Crystal & Space group & Case & Method & Remark & Result & experiment \\
\hline
cubic Laves phase MgCu2 & - & under 15 GPa & EAM (force field) & - & mean atomic volume 13.7 A^3/atom & MgCu2 (Fd-3m) at ambient pressure: volume = 14.42 Å³/atom (diffraction) \\
monoclinic Bi2Sb2Se3Te3 & Pm & -1.5% (001) biaxial strain & PBE+D3(BJ) & - & longest Bi–neighbour distance in the first coordination sphere 3.150 angstrom; ε⊥ (normal to the (001) plane) 1.671 % & - \\
westerveldite (iron monoarsenide) & - & -1.2% (010) biaxial strain & PBE & - & largest local magnetic moment (spin contribution) 1.085 μB; total energy per atom referenced to zero strain 3.581 meV/atom; ⟨σ∥⟩ (tension positive) -3.250 GPa & unstrained FeAs (MnP type, Pnma): ordered moment = 0.5 μB (for Fe, double helix magnetic order) \\
hexagonal cupric selenide & - & - & PBEsol & doubtful: it includes the strain energy of another functional's geometry & E_f -0.10 eV per atom & formation enthalpy = -39.5 kJ/mol (298 K) \\
Pb2AlTaO6 & P4/mmm & at 8 GPa & PET-OMAD-S (machine-learned potential) & - & mean atomic volume 11.7 A^3/atom & - \\
hexagonal Mg2Ni & P6_222 & under 5 GPa & PBE & - & density of states N(E) averaged over approximately EF ± 0.4 eV 0.479 states/eV per atom & - \\
L10 iron palladium & - & NSP calculation & SCAN & doubtful: it includes the strain energy of another functional's geometry & energy difference E − E(FM start) 1671 meV per Fe atom & - \\
monoclinic potassium hexabromostannate(IV) & - & -1% (001) biaxial strain & r2SCAN & doubtful & harmonic mean of the directional hole effective masses 3.510 m0 & - \\
cubic Zr3NbC4 & Pm-3m & - & LDA & - & density of states N(E) averaged over approximately EF ± 0.2 eV 0.233 states/eV per atom & - \\
tetragonal AuAgCu2 & P4/mmm & - & PET-OMAD-S (machine-learned potential) & - & GH 40.07 GPa; E_VRH 109.9 GPa; elastic stiffness constant C11 193.9 GPa; elastic stiffness constant C12 106.0 GPa; elastic stiffness constant C13 133.7 GPa; elastic stiffness constant C33 154.6 GPa & - \\
cubic gold monofluoride & Fm-3m & - & PET-OMAD-S (machine-learned potential) & doubtful: the cell is unstable against strain in DFT & elastic stiffness constant C11 71.34 GPa; elastic stiffness constant C12 120.1 GPa; elastic stiffness constant C44 -20.99 GPa & - \\
4H-carborundum & - & - & PBEsol & - & mean atomic volume 10.3 A^3/atom & SiC (R3m): volume = 10.33 Å³/atom (diffraction) \\
cubic CaBi3 & Pm-3m & in the unit cell of BaBi3 & LDA (VWN) & doubtful & density of states N(E) averaged over approximately EF ± 0.2 eV 0.481 states/eV per atom; average Fermi velocity 9.195 10⁵ m/s & - \\
BaSiN2 & R3m & - & PBE+D3(BJ) & - & minimum optical phonon frequency ω_min at the Γ point (imaginary modes negative) 119.2 cm^-1 & - \\
tetragonal In6GaP5As2 & I4mm & - & PET-OMAD-S (machine-learned potential) & - & mean atomic volume 20.9 A^3/atom & - \\
trigonal Mo2Si3C5 & P3m1 & - & MACE-MPA-0 (machine-learned potential) & without LO-TO splitting & highest Γ-point phonon frequency 721 cm^-1 & - \\
tetragonal PbSrZr2O6 & P4/mmm & under 3 GPa & PET-OMat-S (machine-learned potential) & - & mean atomic volume 14.3 A^3/atom & - \\
Mg3SeTe2 & P3m1 & - & PBEsol & - & me* 0.20 m0 & - \\
monoclinic PtRhCu2 & C2/m & - & SevenNet-0 (machine-learned potential) & without LO-TO splitting & highest Γ-point phonon frequency 244 cm^-1 & - \\
tetragonal hafnium zirconate & P-4m2 & -2% (001) biaxial strain & PBEsol & - & length of lattice vector a 3.498 angstrom; unit-cell edge length c 5.204 angstrom; ρ 8.704 g/cm3; mean distance to the closest neighbouring atom 2.047 angstrom; minimum first-shell coordination distance d_min of Zr 2.053 angstrom; longest Zr–neighbour distance in the first coordination sphere 2.053 angstrom & - \\
trigonal Co2Pd2SiGe & P3m1 & uniaxially strained by -2.25% along [0001] & PBEsol & - & average Poisson strain 0.671 % & - \\
rock-salt columbium carbide & Fm-3m & - & LDA & - & mean atomic volume 10.9 A^3/atom & volume = 11.16 Å³/atom (diffraction) \\
monoclinic Sc4Ga3BN8 & Pm & under 1.5 GPa & PBE & - & me* 0.34 m0 & - \\
rhombohedral Li6CuVF12 & R-3 & - & PBE+U & - & length of lattice vector a 8.650 angstrom; unit-cell edge length c 10.18 angstrom & - \\